| formula | symmetry | case | method | result | lab value |
|---|---|---|---|---|---|
| ZrSi2O6 | C2/c, #15 | - | r2SCAN, harmonic | lowest Γ-point optical phonon frequency (r2SCAN, negative if imaginary) 96 cm^-1; r2SCAN maximum zone-center phonon frequency without the nonanalytic correction 1110 cm^-1; softest cell-doubling zone-boundary phonon in r2SCAN (imaginary frequencies given as negative) 53 cm^-1; frequency of the leading phonon instability in r²SCAN (negative, 0 if no mode is unstable) 0 cm^-1; maximum phonon frequency (r2SCAN) 1187 cm^-1; r²SCAN mean phonon frequency 499 cm^-1 | - |
| ScZn3 | P63/mmc, #194 | - | r2SCAN+rVV10, harmonic | lowest Γ-point optical phonon frequency (r2SCAN, negative if imaginary) 61 cm^-1; r2SCAN maximum zone-center phonon frequency without the nonanalytic correction 262 cm^-1; softest cell-doubling zone-boundary phonon in r2SCAN (imaginary frequencies given as negative) 47 cm^-1; frequency of the leading phonon instability in r²SCAN (negative, 0 if no mode is unstable) 0 cm^-1; maximum phonon frequency (r2SCAN) 262 cm^-1; r²SCAN mean phonon frequency 153 cm^-1 | - |
| Fe2IrSi | F-43m, #216 | - | r2SCAN, harmonic | lowest Γ-point optical phonon frequency (r2SCAN, negative if imaginary) 211 cm^-1; r2SCAN maximum zone-center phonon frequency without the nonanalytic correction 300 cm^-1; softest cell-doubling zone-boundary phonon in r2SCAN (imaginary frequencies given as negative) 96 cm^-1; frequency of the leading phonon instability in r²SCAN (negative, 0 if no mode is unstable) 0 cm^-1; maximum phonon frequency (r2SCAN) 333 cm^-1; r²SCAN mean phonon frequency 219 cm^-1 | - |
| elpasolite Cs2KInF6 | Fm-3m | - | r2SCAN, harmonic | lowest Γ-point optical phonon frequency (r2SCAN, negative if imaginary) 31 cm^-1; r2SCAN maximum zone-center phonon frequency without the nonanalytic correction 502 cm^-1; softest cell-doubling zone-boundary phonon in r2SCAN (imaginary frequencies given as negative) 40 cm^-1; frequency of the leading phonon instability in r²SCAN (negative, 0 if no mode is unstable) 0 cm^-1; maximum phonon frequency (r2SCAN) 502 cm^-1; r²SCAN mean phonon frequency 181 cm^-1 | - |
| Ti2SnO6 | P42/mnm | - | r2SCAN, harmonic | lowest Γ-point optical phonon frequency (r2SCAN, negative if imaginary) -63 cm^-1; r2SCAN maximum zone-center phonon frequency without the nonanalytic correction 793 cm^-1; softest cell-doubling zone-boundary phonon in r2SCAN (imaginary frequencies given as negative) -67 cm^-1; frequency of the leading phonon instability in r²SCAN (negative, 0 if no mode is unstable) -67 cm^-1; maximum phonon frequency (r2SCAN) 798 cm^-1 | - |
| VCoSi | Pnma, #62 | - | r2SCAN, harmonic | lowest Γ-point optical phonon frequency (r2SCAN, negative if imaginary) 155 cm^-1; r2SCAN maximum zone-center phonon frequency without the nonanalytic correction 464 cm^-1; softest cell-doubling zone-boundary phonon in r2SCAN (imaginary frequencies given as negative) 106 cm^-1; frequency of the leading phonon instability in r²SCAN (negative, 0 if no mode is unstable) 0 cm^-1; maximum phonon frequency (r2SCAN) 465 cm^-1; r²SCAN mean phonon frequency 288 cm^-1 | - |
| Hf3GeO8 | I-42m, #121 | - | r2SCAN+rVV10, harmonic | lowest Γ-point optical phonon frequency (r2SCAN, negative if imaginary) 93 cm^-1; r2SCAN maximum zone-center phonon frequency without the nonanalytic correction 776 cm^-1; softest cell-doubling zone-boundary phonon in r2SCAN (imaginary frequencies given as negative) 32 cm^-1; frequency of the leading phonon instability in r²SCAN (negative, 0 if no mode is unstable) 0 cm^-1; maximum phonon frequency (r2SCAN) 810 cm^-1; r²SCAN mean phonon frequency 390 cm^-1 | - |
| KBaBO3 | C2/m, #12 | - | r2SCAN+rVV10, harmonic | lowest Γ-point optical phonon frequency (r2SCAN, negative if imaginary) 73 cm^-1; r2SCAN maximum zone-center phonon frequency without the nonanalytic correction 1250 cm^-1; softest cell-doubling zone-boundary phonon in r2SCAN (imaginary frequencies given as negative) 18 cm^-1; frequency of the leading phonon instability in r²SCAN (negative, 0 if no mode is unstable) 0 cm^-1; maximum phonon frequency (r2SCAN) 1323 cm^-1; r²SCAN mean phonon frequency 402 cm^-1 | - |
| Ba4B2ON4 | Cmce, #64 | - | r2SCAN, harmonic | lowest Γ-point optical phonon frequency (r2SCAN, negative if imaginary) 35 cm^-1; r2SCAN maximum zone-center phonon frequency without the nonanalytic correction 1713 cm^-1; softest cell-doubling zone-boundary phonon in r2SCAN (imaginary frequencies given as negative) 21 cm^-1; frequency of the leading phonon instability in r²SCAN (negative, 0 if no mode is unstable) 0 cm^-1; maximum phonon frequency (r2SCAN) 1746 cm^-1; r²SCAN mean phonon frequency 359 cm^-1 | - |
| Ag2InAlSe4 | I-4, #82 | - | r2SCAN+rVV10, harmonic | lowest Γ-point optical phonon frequency (r2SCAN, negative if imaginary) 20 cm^-1; r2SCAN maximum zone-center phonon frequency without the nonanalytic correction 353 cm^-1; softest cell-doubling zone-boundary phonon in r2SCAN (imaginary frequencies given as negative) 21 cm^-1; frequency of the leading phonon instability in r²SCAN (negative, 0 if no mode is unstable) 0 cm^-1; maximum phonon frequency (r2SCAN) 369 cm^-1; r²SCAN mean phonon frequency 147 cm^-1 | - |
| Ca2PdGa3 | Cm | - | r2SCAN, harmonic | lowest Γ-point optical phonon frequency (r2SCAN, negative if imaginary) 97 cm^-1; r2SCAN maximum zone-center phonon frequency without the nonanalytic correction 210 cm^-1; softest cell-doubling zone-boundary phonon in r2SCAN (imaginary frequencies given as negative) 62 cm^-1; frequency of the leading phonon instability in r²SCAN (negative, 0 if no mode is unstable) 0 cm^-1; maximum phonon frequency (r2SCAN) 227 cm^-1; r²SCAN mean phonon frequency 141 cm^-1 | - |
| BaPd2In | Pmmn, #59 | - | r2SCAN, harmonic | lowest Γ-point optical phonon frequency (r2SCAN, negative if imaginary) 54 cm^-1; r2SCAN maximum zone-center phonon frequency without the nonanalytic correction 199 cm^-1; softest cell-doubling zone-boundary phonon in r2SCAN (imaginary frequencies given as negative) 23 cm^-1; frequency of the leading phonon instability in r²SCAN (negative, 0 if no mode is unstable) 0 cm^-1; maximum phonon frequency (r2SCAN) 199 cm^-1; r²SCAN mean phonon frequency 103 cm^-1 | - |
| MnGaAl2 | I4/mmm, #139 | - | r2SCAN, harmonic | lowest Γ-point optical phonon frequency (r2SCAN, negative if imaginary) 167 cm^-1; r2SCAN maximum zone-center phonon frequency without the nonanalytic correction 350 cm^-1; softest cell-doubling zone-boundary phonon in r2SCAN (imaginary frequencies given as negative) 107 cm^-1; frequency of the leading phonon instability in r²SCAN (negative, 0 if no mode is unstable) 0 cm^-1; maximum phonon frequency (r2SCAN) 374 cm^-1; r²SCAN mean phonon frequency 210 cm^-1 | - |
| magnesium aluminate spinel | Fd-3m, #227 | - | r2SCAN, harmonic | lowest Γ-point optical phonon frequency (r2SCAN, negative if imaginary) 266 cm^-1; r2SCAN maximum zone-center phonon frequency without the nonanalytic correction 769 cm^-1; softest cell-doubling zone-boundary phonon in r2SCAN (imaginary frequencies given as negative) 143 cm^-1; frequency of the leading phonon instability in r²SCAN (negative, 0 if no mode is unstable) 0 cm^-1; maximum phonon frequency (r2SCAN) 855 cm^-1; r²SCAN mean phonon frequency 473 cm^-1 | highest zone-centre phonon 768 cm⁻¹ (cubic spinel, single crystal, confocal Raman) |
| Si3P4 | I-42m, #121 | - | r2SCAN, harmonic | lowest Γ-point optical phonon frequency (r2SCAN, negative if imaginary) 161 cm^-1; r2SCAN maximum zone-center phonon frequency without the nonanalytic correction 518 cm^-1; softest cell-doubling zone-boundary phonon in r2SCAN (imaginary frequencies given as negative) 89 cm^-1; frequency of the leading phonon instability in r²SCAN (negative, 0 if no mode is unstable) 0 cm^-1; maximum phonon frequency (r2SCAN) 537 cm^-1; r²SCAN mean phonon frequency 317 cm^-1 | Si3P4 (P-43m): highest zone-centre phonon 494 cm⁻¹ (nanostructure, infrared absorption) |
| Nb2BS MAX phase | - | - | r2SCAN, harmonic | lowest Γ-point optical phonon frequency (r2SCAN, negative if imaginary) 105 cm^-1; r2SCAN maximum zone-center phonon frequency without the nonanalytic correction 664 cm^-1; softest cell-doubling zone-boundary phonon in r2SCAN (imaginary frequencies given as negative) 66 cm^-1; frequency of the leading phonon instability in r²SCAN (negative, 0 if no mode is unstable) 0 cm^-1; maximum phonon frequency (r2SCAN) 664 cm^-1; r²SCAN mean phonon frequency 320 cm^-1 | - |
| orthorhombic LaYO3 | Pnma | - | r2SCAN, harmonic | lowest Γ-point optical phonon frequency (r2SCAN, negative if imaginary) 64 cm^-1; r2SCAN maximum zone-center phonon frequency without the nonanalytic correction 608 cm^-1; softest cell-doubling zone-boundary phonon in r2SCAN (imaginary frequencies given as negative) -15 cm^-1; frequency of the leading phonon instability in r²SCAN (negative, 0 if no mode is unstable) -15 cm^-1; maximum phonon frequency (r2SCAN) 612 cm^-1 | - |
| CaGeTe2 | Pm, #6 | - | r2SCAN+rVV10, harmonic | lowest Γ-point optical phonon frequency (r2SCAN, negative if imaginary) 49 cm^-1; r2SCAN maximum zone-center phonon frequency without the nonanalytic correction 192 cm^-1; softest cell-doubling zone-boundary phonon in r2SCAN (imaginary frequencies given as negative) 27 cm^-1; frequency of the leading phonon instability in r²SCAN (negative, 0 if no mode is unstable) 0 cm^-1; maximum phonon frequency (r2SCAN) 219 cm^-1; r²SCAN mean phonon frequency 116 cm^-1 | - |
| full-Heusler Pd2HfGa | - | - | r2SCAN, harmonic | lowest Γ-point optical phonon frequency (r2SCAN, negative if imaginary) 77 cm^-1; r2SCAN maximum zone-center phonon frequency without the nonanalytic correction 149 cm^-1; softest cell-doubling zone-boundary phonon in r2SCAN (imaginary frequencies given as negative) 36 cm^-1; frequency of the leading phonon instability in r²SCAN (negative, 0 if no mode is unstable) -16 cm^-1; maximum phonon frequency (r2SCAN) 172 cm^-1 | - |
| Ti2Cu | I4/mmm, #139 | - | r2SCAN, harmonic | lowest Γ-point optical phonon frequency (r2SCAN, negative if imaginary) 165 cm^-1; r2SCAN maximum zone-center phonon frequency without the nonanalytic correction 298 cm^-1; softest cell-doubling zone-boundary phonon in r2SCAN (imaginary frequencies given as negative) 61 cm^-1; frequency of the leading phonon instability in r²SCAN (negative, 0 if no mode is unstable) 0 cm^-1; maximum phonon frequency (r2SCAN) 305 cm^-1; r²SCAN mean phonon frequency 190 cm^-1 | - |
| Cs2Te2 | Pbam, #55 | - | r2SCAN, harmonic | lowest Γ-point optical phonon frequency (r2SCAN, negative if imaginary) 26 cm^-1; r2SCAN maximum zone-center phonon frequency without the nonanalytic correction 173 cm^-1; softest cell-doubling zone-boundary phonon in r2SCAN (imaginary frequencies given as negative) 18 cm^-1; frequency of the leading phonon instability in r²SCAN (negative, 0 if no mode is unstable) 0 cm^-1; maximum phonon frequency (r2SCAN) 173 cm^-1; r²SCAN mean phonon frequency 64 cm^-1 | - |
| LiMnIrH6 | F-43m | - | harmonic phonons (r2SCAN, with PBEsol+U's Born charges) | lowest Γ-point optical phonon frequency (r2SCAN, negative if imaginary) -225 cm^-1; r2SCAN maximum zone-center phonon frequency without the nonanalytic correction 2179 cm^-1; softest cell-doubling zone-boundary phonon in r2SCAN (imaginary frequencies given as negative) -185 cm^-1; frequency of the leading phonon instability in r²SCAN (negative, 0 if no mode is unstable) -225 cm^-1; maximum phonon frequency (r2SCAN) 2179 cm^-1 | - |
| Bi6NbO12 | R-3, #148 | - | r2SCAN+rVV10, harmonic | lowest Γ-point optical phonon frequency (r2SCAN, negative if imaginary) 68 cm^-1; r2SCAN maximum zone-center phonon frequency without the nonanalytic correction 745 cm^-1; softest cell-doubling zone-boundary phonon in r2SCAN (imaginary frequencies given as negative) -30 cm^-1; frequency of the leading phonon instability in r²SCAN (negative, 0 if no mode is unstable) -30 cm^-1; maximum phonon frequency (r2SCAN) 745 cm^-1 | - |
| sodium pertechnetate | P21/c, #14 | - | r2SCAN+rVV10, harmonic | lowest Γ-point optical phonon frequency (r2SCAN, negative if imaginary) 40 cm^-1; r2SCAN maximum zone-center phonon frequency without the nonanalytic correction 972 cm^-1; softest cell-doubling zone-boundary phonon in r2SCAN (imaginary frequencies given as negative) 19 cm^-1; frequency of the leading phonon instability in r²SCAN (negative, 0 if no mode is unstable) 0 cm^-1; maximum phonon frequency (r2SCAN) 989 cm^-1; r²SCAN mean phonon frequency 373 cm^-1 | - |
| Ag2ZnSiTe4 | I-4 | - | r2SCAN+rVV10, harmonic | lowest Γ-point optical phonon frequency (r2SCAN, negative if imaginary) 25 cm^-1; r2SCAN maximum zone-center phonon frequency without the nonanalytic correction 339 cm^-1; softest cell-doubling zone-boundary phonon in r2SCAN (imaginary frequencies given as negative) 26 cm^-1; frequency of the leading phonon instability in r²SCAN (negative, 0 if no mode is unstable) 0 cm^-1; maximum phonon frequency (r2SCAN) 355 cm^-1; r²SCAN mean phonon frequency 132 cm^-1 | - |
| Be2GeSiN4 | I-4, #82 | - | r2SCAN, harmonic | lowest Γ-point optical phonon frequency (r2SCAN, negative if imaginary) 339 cm^-1; r2SCAN maximum zone-center phonon frequency without the nonanalytic correction 853 cm^-1; softest cell-doubling zone-boundary phonon in r2SCAN (imaginary frequencies given as negative) 194 cm^-1; frequency of the leading phonon instability in r²SCAN (negative, 0 if no mode is unstable) 0 cm^-1; maximum phonon frequency (r2SCAN) 1022 cm^-1; r²SCAN mean phonon frequency 589 cm^-1 | - |
| Hf3ZnO | Cmcm | - | r2SCAN, harmonic | lowest Γ-point optical phonon frequency (r2SCAN, negative if imaginary) 80 cm^-1; r2SCAN maximum zone-center phonon frequency without the nonanalytic correction 433 cm^-1; softest cell-doubling zone-boundary phonon in r2SCAN (imaginary frequencies given as negative) 44 cm^-1; frequency of the leading phonon instability in r²SCAN (negative, 0 if no mode is unstable) 0 cm^-1; maximum phonon frequency (r2SCAN) 433 cm^-1; r²SCAN mean phonon frequency 186 cm^-1 | - |
| Hf2CSb | P63/mmc, #194 | - | r2SCAN, harmonic | lowest Γ-point optical phonon frequency (r2SCAN, negative if imaginary) 59 cm^-1; r2SCAN maximum zone-center phonon frequency without the nonanalytic correction 557 cm^-1; softest cell-doubling zone-boundary phonon in r2SCAN (imaginary frequencies given as negative) 36 cm^-1; frequency of the leading phonon instability in r²SCAN (negative, 0 if no mode is unstable) 0 cm^-1; maximum phonon frequency (r2SCAN) 557 cm^-1; r²SCAN mean phonon frequency 231 cm^-1 | - |
| tricadmium silicate | P-43m, #215 | - | r2SCAN, harmonic | lowest Γ-point optical phonon frequency (r2SCAN, negative if imaginary) 90 cm^-1; r2SCAN maximum zone-center phonon frequency without the nonanalytic correction 938 cm^-1; softest cell-doubling zone-boundary phonon in r2SCAN (imaginary frequencies given as negative) -24 cm^-1; frequency of the leading phonon instability in r²SCAN (negative, 0 if no mode is unstable) -24 cm^-1; maximum phonon frequency (r2SCAN) 990 cm^-1 | - |
| rock-salt nickel hydride | - | element: H | r2SCAN, harmonic | lowest Γ-point optical phonon frequency (r2SCAN, negative if imaginary) 542 cm^-1; r2SCAN maximum zone-center phonon frequency without the nonanalytic correction 542 cm^-1; softest cell-doubling zone-boundary phonon in r2SCAN (imaginary frequencies given as negative) 141 cm^-1; frequency of the leading phonon instability in r²SCAN (negative, 0 if no mode is unstable) 0 cm^-1; maximum phonon frequency (r2SCAN) 930 cm^-1; r²SCAN mean phonon frequency 436 cm^-1 | - |
| MgCu4Sn-type GdMgNi4 | - | - | r2SCAN, harmonic | lowest Γ-point optical phonon frequency (r2SCAN, negative if imaginary) 136 cm^-1; r2SCAN maximum zone-center phonon frequency without the nonanalytic correction 293 cm^-1; softest cell-doubling zone-boundary phonon in r2SCAN (imaginary frequencies given as negative) 80 cm^-1; frequency of the leading phonon instability in r²SCAN (negative, 0 if no mode is unstable) 0 cm^-1; maximum phonon frequency (r2SCAN) 293 cm^-1; r²SCAN mean phonon frequency 178 cm^-1 | - |
| Li3LaS3 | R-3, #148 | - | r2SCAN, harmonic | lowest Γ-point optical phonon frequency (r2SCAN, negative if imaginary) 91 cm^-1; r2SCAN maximum zone-center phonon frequency without the nonanalytic correction 404 cm^-1; softest cell-doubling zone-boundary phonon in r2SCAN (imaginary frequencies given as negative) 58 cm^-1; frequency of the leading phonon instability in r²SCAN (negative, 0 if no mode is unstable) 0 cm^-1; maximum phonon frequency (r2SCAN) 450 cm^-1; r²SCAN mean phonon frequency 238 cm^-1 | - |